rhombohedral Hf₂ZrNb₂N₅ (R3m) was studied in PET-OMAD-S (machine-learned potential), where its bulk modulus equals 254 GPa.
Measurements on unstrained SrC2 (I4/mmm) find a = 4.11 Å and a density of 3.19 g/cm³ (pycnometry). Within DFT-PBE, tetragonal strontium acetylide (I4/mmm) (+3% uniaxial deformation along [110]) is found to have a lattice constant a of 4.169 Å, a lattice constant c of 6.792 Å, a density of 3.144 g/cm³, a mean distance to the nearest neighbour of 1.763 Å, a shortest distance from C to its first shell of neighbours of 1.262 Å and a longest distance from C to its first shell of neighbours of 1.262 Å.
Within DFT-PBEsol, K2ClBr (R-3m) (+0.5% biaxial strain in the (0001) plane) is found to have a lowest optical phonon at the zone centre (negative if imaginary) of 84.95 cm⁻¹.
tetragonal K₃TaO₈ (I4̄2m) was studied in DFT (LDA), where its energy of formation equals -1.7 eV per atom.
trigonal ordered MoSe₁.₅Te₀.₅ (P3m1) was studied in PET-OMat-S (machine-learned potential) (remark: doubtful: it includes the strain energy of another functional's geometry), where its energy of formation equals -0.6 eV per atom.
Within PBEsol0, trigonal ordered Cd₀.₂₅Hg₀.₂₅Zn₀.₅S (P3m1) (+1.2% isotropic strain within the (0001) plane) is found to have a calculated smallest direct gap of 2.178 eV.
NiAs-type SnCu (+1.5% uniaxial deformation along [0001]) was studied in DFT-PBEsol, where its density of states within about 0.2 eV of the Fermi level equals 0.319 states/eV per atom, its mean Fermi velocity equals 11.31 10⁵ m/s and its uniaxial stress, positive in tension equals 1.902 GPa.
cubic KBiSn₂O₆ (Fm3̄m) was studied in DFT-r2SCAN (remark: doubtful), where its hole mass (harmonic mean over directions) equals 1.291 m_e.
Within MACE-MPA-0 (machine-learned potential), cubic tritin tetranitride (Sn₃N₄) (I4̄3d) is found to have a lowest optical phonon at the zone centre (negative if imaginary) of 77.80 cm⁻¹.
triclinic Bi₄CoNi₃O₁₂ (P1̄) was studied in DFT-r2SCAN, where its net moment equals 0.1 μB per atom.
In experiments on unstrained Mo2GaC (P63/mmc), a = 3.01, c = 13.18 Å (powder) and the density is 8.79 g/cm³ (theoretical density from lattice parameters). Mo2GaC MAX phase (P63/mmc) (+2.4% biaxial strain in the (0001) plane) was studied in DFT-r2SCAN, where its lattice constant a equals 3.134 Å, its lattice constant c equals 12.72 Å, its density equals 8.402 g/cm³, its mean distance to the nearest neighbour equals 2.282 Å, its shortest distance from Mo to its first shell of neighbours equals 2.129 Å and its longest distance from Mo to its first shell of neighbours equals 2.129 Å.
orthorhombic Ba₂WO₅ (Pnma) was studied in DFT-PBEsol, where its volume equals 15 Å³ per atom.